Simulation summary

With DFT (r2SCAN), we obtain for rhombohedral LaOF (R-3m) a ΔEf of -4.16 eV atom⁻¹. In experiments on it, the formation enthalpy is -1211 kJ/mol (powder, 298 K, oxide melt drop solution calorimetry). With a calculation of effective masses (r2SCAN on HSE06's structure, without spin-orbit coupling), we obtain for beta-LiGaO2 a minimum eigenvalue of the hole effective-mass tensor of 0.95 m₀, a highest hole effective mass in any crystal direction of 4.30 m₀, a vertical energy spacing from the valence band edge to the next band below of 0.09 eV, a minimum CB to CB+1 separation ΔE_min around the CBM of 3.14 eV and a minimum VB1–VB2 splitting over states near the VBM of 0.01 eV.